When a sheet of rhombohedral Bi2Se3 (R-3m) (1 layer) is calculated with GGA-PBE, the ionization energy is 5.9 eV.
We ran r²SCAN on a rhombohedral CsCd4P3(11-20) slab (R-3m) (thickness t = 8.7 Å) and found that its ionization energy is 4.2 eV.
When the (0001) surface of alpha-quartz SiO2 (P3221) (5.5 Å film) is calculated with PBE+D3(BJ), the ionization energy is 8.3 eV. Measurements on SiO2 (amorphous) find an ionisation energy of 9.4 eV.
We ran HSE on the (110) surface of zinc-blende GaSb (F-43m) (4.4 Å film) and found that its ionization energy is 5.3 eV. Measurements on the (110) surface of GaSb (F-43m) find an ionisation energy of 4.91 eV ((110) face).